NiAs-type VS (P63/mmc): theory against experiment

Density
- calculated, r2SCAN: 5.202 g/cm³
- calculated, PBEsol: 5.393 g/cm³
- calculated, PBE: 5.18 g/cm³
- measured: 4.89 g/cm³ (hexagonal, theoretical density)

Volume
- calculated, vdW-DF3-opt1: 12.99 Å³/atom
- calculated, r2SCAN: 13.25 Å³/atom
- calculated, SevenNet-0 (machine-learned potential): 13.29 Å³/atom
- calculated, LDA: 12.54 Å³/atom
- calculated, AM05: 12.71 Å³/atom
- calculated, PBE: 13.31 Å³/atom
- calculated, SCAN: 13.15 Å³/atom
- calculated, r2SCAN+rVV10: 13.18 Å³/atom
- calculated, PBEsol: 12.76 Å³/atom
- calculated, mBEEF: 13.13 Å³/atom
- calculated, MACE-MPA-0 (machine-learned potential): 13.24 Å³/atom
- calculated, HSE06: 12.87 Å³/atom
- calculated, PET-OMat-S (machine-learned potential): 13.34 Å³/atom
- calculated, SevenNet-l3i5 (machine-learned potential): 13.33 Å³/atom
- measured: 14.21 Å³/atom (diffraction)

Lattice constant c
- calculated, PBEsol: 6.066 Å
- calculated, r2SCAN: 6.064 Å
- calculated, PBE: 6.12 Å
- measured: 5.825 Å (hexagonal)
- measured: 5.79 Å (hexagonal)

Lattice constant a
- calculated, r2SCAN: 3.176 Å
- calculated, PBE: 3.169 Å
- calculated, PBEsol: 3.119 Å
- measured: 3.367 Å (hexagonal)

Formation energy
- calculated, TPSS: -0.9 eV/atom
- calculated, RPA@r2SCAN: -1.085 eV/atom
- calculated, SCAN: -0.979 eV/atom
- calculated, PBE: -0.895 eV/atom
- calculated, vdW-DF2: -0.812 eV/atom
- calculated, LDA: -1.17 eV/atom
- calculated, r2SCAN+rVV10: -1.087 eV/atom
- calculated, mBEEF: -0.849 eV/atom
- calculated, PBEsol: -1.06 eV/atom
- calculated, MACE-MPA-0 (machine-learned potential): -0.861 eV/atom
- calculated, HSE06: -0.982 eV/atom
- calculated, SevenNet-0 (machine-learned potential): -0.869 eV/atom
- calculated, r2SCAN: -1.028 eV/atom
- calculated, PET-OMat-S (machine-learned potential): -0.878 eV/atom
- measured: -188 kJ/mol, or -0.974 eV/atom (formation enthalpy, B8, 298 K)